Calculated properties

1. LiLa$_6$Al$_3$Se$_{14}$ [P3, no. 143], neutral Se vacancy: r²SCAN change of the net moment by a vacancy 0.00 μB
2. Ni$_3$InSnS$_2$ [R$\bar{3}$m, no. 166]: r²SCAN volume 16 Å³/atom
3. (0001)-oriented BaMo$_6$O$_{12}$ surface [R$\bar{3}$, no. 148]: r²SCAN (remark: on (0001), next to Ba and Mo) energy of H2's fragments side by side in r2SCAN 0.34 eV
4. (100)-oriented Li$_2$MgB$_4$C$_4$ surface [P2$_1$/m, no. 11]: r2SCAN+rVV10 semilocal electron affinity 1.12 eV, semilocal ionisation energy 1.95 eV
5. ZnGa$_2$SnP$_4$ [I$\bar{4}$, no. 82]: HSE06 calculated least direct gap 1.89 eV
6. Be$_7$HgPo$_4$Te$_4$ [C2, no. 5]: HSE06 calculated least direct gap 2.36 eV, calculated band gap with spin-orbit coupling 1.66 eV
7. Sb$_8$Te [R3, no. 146]: r2SCAN+D4 shear modulus 24 GPa, Young's modulus 58 GPa
8. Si$_9$O$_2$N$_6$ [P2$_1$, no. 4]: r²SCAN volume 13 Å³/atom
9. monoclinic Ca3LaGdTh3Br24 [Pm]: HSE06 calculated band gap 3.1 eV
10. ZrMoSe [P4/nmm, no. 129]: r²SCAN bulk modulus 61 GPa
11. Ni$_9$Al$_8$Si$_8$ [F$\bar{4}$3m, no. 216]: r²SCAN formation energy -0.5 eV/atom
12. Gd4VO4Se4 [C2/m], neutral V vacancy: r²SCAN change of the net moment by a vacancy -4.97 μB
13. Gd3ErTi4O14 [R-3m]: r²SCAN formation energy -3.6 eV/atom
14. Li$_4$CdZnIn$_4$Se$_4$S$_6$ [P2$_1$/m, no. 11]: r²SCAN volume 24 Å³/atom
15. Tl$_3$InTiGeO$_{10}$ [P2$_1$/m, no. 11]: HSE06 volume 12 Å³/atom
16. Tl2BaO2 [R-3m], (0001) surface: r2SCAN+rVV10 surface energy 0.2 J/m2
17. Zn3Si5C2N6 [I-43m]: DD-r2SCANH with spin-orbit coupling excess of the least direct gap over the band gap by DD-r2SCANH 0.00 eV
18. Mn2Co12Ir12B [P3], (11-20) surface: r²SCAN surface energy 2.4 J/m2
19. Zr23O4N28 [P-43m], no spin: r²SCAN volume 14 Å³/atom
20. beta-selenious anhydride [Pmc2$_1$, no. 26]: r2SCAN+rVV10 volume 14 Å³/atom; vs measured: SeO2 (P42/mbc): volume = 14.58 Å³/atom (139 K, diffraction)
21. (01$\bar{1}$2)-oriented gallium(III) fluoride surface [R$\bar{3}$c, no. 167], against: GaAs: band alignment (HSE06, as a correction to r2SCAN+rVV10) (remark: about 1.1 eV more on a face of like energy) barrier for electrons from GaAs by HSE06 at the most stable face -2.11 eV, limiting barrier from GaAs by HSE06 -2.11 eV
22. HgInGaSe$_2$S$_2$ [C2, no. 5]: r²SCAN binding energy of a hydrogen-like donor 16.86 meV, orbital radius of a hydrogen-like donor 35.4 Å, static permittivity that screens a point charge 12.1
23. ScIrS3 [R-3]: HSE06 calculated least direct gap 1.77 eV, calculated band gap with spin-orbit coupling 1.61 eV
24. (10$\bar{1}$1)-oriented Zn$_3$BN$_3$ surface [P6$_3$/m, no. 176]: r²SCAN surface energy 1.2 J/m2